orthorhombic YAsS [Pnma, no. 62] was studied in r²SCAN (remark: without LO-TO splitting), where its highest-frequency Γ mode without LO–TO splitting equals 281 cm^-1.
Within r²SCAN, monoclinic EuMoO4F [P21/c, no. 14] (remark: without LO-TO splitting) is found to have a highest-frequency Γ mode without LO–TO splitting of 976 cm^-1.
Within r²SCAN+rVV10, tetragonal BaSr3Sb2O [I4mm, no. 107] (remark: without LO-TO splitting) is found to have a highest-frequency Γ mode without LO–TO splitting of 281 cm^-1.
orthorhombic Sr2Bi2O5 [Pnma, no. 62] was studied in r²SCAN (remark: without LO-TO splitting), where its highest-frequency Γ mode without LO–TO splitting equals 665 cm^-1.
tetragonal Ba4SbAsO [I4mm, no. 107] was studied in r²SCAN+rVV10 (remark: without LO-TO splitting), where its highest-frequency Γ mode without LO–TO splitting equals 258 cm^-1.
Within r²SCAN+rVV10, monoclinic Bi(AsF6)F2 [P21/m, no. 11] (remark: has imaginary modes; without LO-TO splitting) is found to have a highest-frequency Γ mode without LO–TO splitting of 754 cm^-1.
Within r²SCAN, SmOCl [P4/nmm] (remark: without LO-TO splitting) is found to have a highest-frequency Γ mode without LO–TO splitting of 500 cm^-1.
Tl3AsS3 [R3m] was studied in r²SCAN+rVV10 (remark: without LO-TO splitting), where its highest-frequency Γ mode without LO–TO splitting equals 355 cm^-1. In the lab, Tl3AsS3 (R3m) shows a highest zone-centre phonon of 357 cm⁻¹ (powder, 77 K, infrared absorption).